Simulation summary

Al8PAs5Sb2 [R3m, no. 160], +1% biaxial strain in the (11-20) plane, other dimensions held | PBEsol | direction-averaged hole mass mh (harmonic mean) 0.262 m_0 | E(ε) − E(0) 2.334 meV atom⁻¹ | mean biaxial stress (tension positive) 1.575 GPa
W3MoS8 [Imm2, no. 44], at 8 GPa | r²SCAN+D3(BJ) | calculated band gap Eg 0.7 eV; vs lab value: Mo0.25W0.75S2 (alloy, P63/mmc): optical gap 1.9 eV (1 layer, reflectance contrast at room temperature)
FeNi2B [Pnma, no. 62] | PBEsol+SOC | density of states within about 0.4 eV of the Fermi energy 0.797 states/eV per atom | maximum local spin moment 2.276 Bohr magnetons | magnitude of the largest atomic orbital magnetic moment 0.056 Bohr magnetons
LaHI2 [R3m] | PBEsol | direction-averaged hole mass mh (harmonic mean) 2.716 m_0
SnS2 [Fd-3m] | HSE06 | calculated Eg^dir 2.192 eV; vs lab value: SnS2 (CdI2 type (C6), P-3m1): smallest direct gap 2.88 eV (direct transition, optical absorption)
UPTe [P4/nmm, no. 129] | N12 | calculated band gap Eg 0.0 eV
Fe5Al2Si [Fmmm, no. 69] | PBEsol | lattice parameter along the a axis 5.552 angstrom | unit-cell parameter b 5.556 angstrom | unit-cell edge length c 11.22 angstrom | ρ 6.931 g/cm^3 | avg. NN distance rNN 2.388 angstrom
Ni6AgAu [P4/mmm, no. 123], no spin | PBEsol | lattice parameter along the a axis 3.631 angstrom | unit-cell edge length c 7.256 angstrom | ρ 11.41 g/cm^3 | avg. NN distance rNN 2.564 angstrom
C14H8Se2 [P2_1/c, no. 14], +2% biaxial strain in the (100) plane | optB86b-vdW | calculated Eg^dir 2.376 eV
antifluorite Mg2Si | PBEsol (remark: without LO-TO splitting) | maximum zone-center phonon frequency (no LO-TO splitting) 282 cm-1; vs lab value: highest zone-centre phonon 267 cm⁻¹ (at 300 K)
double perovskite LiBa2O6I | PBEsol | volume per atom 13 Å3/atom
HfPdNiAl [F-43m, no. 216], on the lattice of HfPdAuAl | PBEsol | density of states within about 0.2 eV of the Fermi energy 0.697 states/eV per atom | Fermi-surface average of vF 4.179 10⁵ m/s | maximum local spin moment 0.000 Bohr magnetons
MnFe [P-3m1, no. 164] | rev-vdW-DF2 | density of states within about 0.2 eV of the Fermi energy 1.122 states/eV per atom
Y3Pd3CdPb2 [Amm2, no. 38] | r²SCAN | E_form -0.8 eV/atom
W3Ti2Si2C7 [R3m], at 3 GPa | r²SCAN | lattice parameter along the a axis 3.182 angstrom | unit-cell edge length c 57.79 angstrom | ρ 7.740 g/cm^3 | avg. NN distance rNN 1.958 angstrom | d_min(W–first shell) 1.978 angstrom | longest W bond length in the first coordination shell 2.082 angstrom
MgCd6Se5Te2 [R3m, no. 160] | r²SCAN | direction-averaged hole mass mh (harmonic mean) 0.334 m_0
WNbPt2 [Cmmm, no. 65], on the lattice of WMoPt2 | r²SCAN | speed of sound (shear waves, polycrystal) 2.893 km/s | Debye temperature ΘD from the average sound velocity 387.6 K
Y6ScInN8 [C2/m] | SevenNet-0 (machine-learned potential) | Hill shear modulus 82.54 GPa | VRH-averaged elastic modulus E 210.6 GPa | polycrystalline Poisson's ratio ν (Hill average) 0.276 | longitudinal sound speed in the polycrystalline material 6.742 km/s | speed of sound (shear waves, polycrystal) 3.750 km/s | Debye temperature ΘD from the average sound velocity 513.0 K
CaVS3 [Pnma, no. 62] | OFR2 (remark: doubtful: it includes the strain energy of another functional's geometry) | E_form -1.4 eV/atom
Heusler MnFe2Si, +1% biaxial strain in the (001) plane | r²SCAN | magnetic moment 1.6 μ_B/atom; vs lab value: unstrained MnFe2Si (Fm-3m): saturation moment per atom 0.4625 μB (2 K, spontaneous magnetization)
MoRh6Sn [P4/mmm, no. 123], +2% biaxial strain in the (001) plane | LDA | density of states within about 0.2 eV of the Fermi energy 0.704 states/eV per atom
Hf2NbB4 [Immm, no. 71] | r²SCAN | density of states within about 0.2 eV of the Fermi energy 0.274 states/eV per atom
PdAgZnIn [F-43m, no. 216] | r²SCAN | density of states within about 0.2 eV of the Fermi energy 0.267 states/eV per atom | Fermi-surface average of vF 13.12 10⁵ m/s | Hill shear modulus 20.85 GPa | VRH-averaged elastic modulus E 59.10 GPa | elastic tensor component C11 126.5 GPa | elastic tensor component C12 115.6 GPa
C5H5NTe3 [P-1, no. 2], +1.2% biaxial strain in the (001) plane | HISS | calculated band gap Eg 1.0 eV
SiGe10C3 [Imm2, no. 44] | PBEsol (remark: doubtful) | density of states within about 0.4 eV of the Fermi energy 0.186 states/eV per atom
Ag5Ni3 [Amm2, no. 38] | PET-OMat-S (machine-learned potential) | bulk modulus K 112 GPa
In5GaAs4Sb2 [P3m1] | PET-OMAD-S (machine-learned potential) (remark: without LO-TO splitting) | maximum zone-center phonon frequency (no LO-TO splitting) 239 cm-1
InAuAs2 [C2/m, no. 12], +0.8% biaxial strain in the (001) plane | PBEsol | density of states within about 0.2 eV of the Fermi energy 0.245 states/eV per atom | Fermi-surface average of vF 9.091 10⁵ m/s | E(ε) − E(0) 0.948 meV atom⁻¹ | mean biaxial stress (tension positive) 0.958 GPa
KNi2IO6 [R3, no. 146] | PBE0 (remark: not the ground state) | volume per atom 12 Å3/atom
V5RuGe2 [P-4m2, no. 115], -2.4% uniaxial strain along [100] | r²SCAN | unit-cell edge length c 4.781 angstrom | ρ 7.994 g/cm^3 | avg. NN distance rNN 2.397 angstrom | d_min(Ge–first shell) 2.576 angstrom | longest Ge bond length in the first coordination shell 2.704 angstrom | mean lateral strain ε_lat 0.594 %
Fe10Ga5Si [Immm, no. 71] | PBEsol+SOC | magnetic moment 1.1 μ_B/atom
CuAlSe2 [R3m, no. 160] | r²SCAN | volume per atom 22 Å3/atom; vs lab value: CuAlSe2 (I-42d): volume 21.54 Å³/atom (diffraction)